Calculated properties

* Au5Ag6Cu (space group Immm), (001) surface, 12.0 Å film: GGA-PBEsol work function 4.70 eV
* V2RhC (space group R3m, no. 160), (11-20) surface, 5.7 Å film: GGA-PBEsol surface energy 3.22 J/m2
* CaZrIr2 (space group P4/mmm): r2SCAN+SOC density of states within about 0.4 eV of the Fermi level 0.348 states/eV per atom
* La2Ir4GeSi3 (space group P-4m2, no. 115), neutral iridium self-interstitial, 30-atom cell, from the pure elements: GGA-PBEsol formation energy 2.54 eV
* scheelite-type scandium vanadate (space group I41/a, no. 88), vanadium-site palladium, 1 in 4: r2SCAN+rVV10 calculated widest gap near the Fermi level 1.330 eV, calculated gap between filled and empty levels 0.084 eV; vs observed: undoped ScVO4 (I41/amd): optical gap 3.49 eV (77 K, lowest band of the luminescence excitation spectrum)
* MgCd3S3Se (space group Cm, no. 8): GGA-PBEsol hole mass (harmonic mean over directions) 0.333 m_e, shear modulus (Hill average) 16.92 GPa, Young's modulus (Hill average) 46.23 GPa, Poisson's ratio (Hill average) 0.366, longitudinal speed of sound in a polycrystal 4.233 km/s
* Mg3Y3PtCuAl (space group P3), neutral Y interstitial, 27-atom cell: HISS density of states within about 0.4 eV of the Fermi level 0.450 states/eV per atom
* MgPtPd4 (space group Cmmm, no. 65): GGA-PBEsol bulk modulus 182 GPa
* MgIn2Po4 (space group I-42m), (101) surface, 11.4 Å film: HSE surface energy 0.29 J/m2
* gadolinium oxyorthosilicate (space group P21/c, no. 14), oxygen-site nitrogen (site 2 of 5), 1 in 20: GGA-PBEsol (remark: doubtful) lattice constant a 9.125 Å, lattice constant b 7.012 Å, lattice constant c 6.711 Å, mean distance from the doped site to its 4 nearest neighbours 2.315 Å, change in volume per atom 0.287 %
* Ga3NP2 (space group Imm2), (010) surface, 21.9 Å film: HSE calculated smallest direct gap 1.133 eV
* Fe5Co3Pd2 (space group P4/mmm, no. 123), (110) surface, 7.7 Å film: HSE calculated band gap 0.00 eV
* Ni4AgIn (space group F-43m, no. 216), neutral silver vacancy, 24-atom cell: r²SCAN (remark: not the ground state; doubtful) density of states within about 0.4 eV of the Fermi level 1.032 states/eV per atom
* Sc3As2S, (10-10) film, about 10 Å thick ({211} on the underlying cubic axes), with Bi for the outermost Sc: HSE calculated band gap 0.00 eV
* In4BiTe3 (space group I4/mmm, no. 139): HSE density of states within about 0.4 eV of the Fermi level 0.320 states/eV per atom
* Co9Ag7 (space group P3m1, no. 156): GGA-PBEsol density of states within about 0.4 eV of the Fermi level 0.850 states/eV per atom, spin polarisation near the Fermi level -60.32 %, largest spin moment on one atom 1.807 μB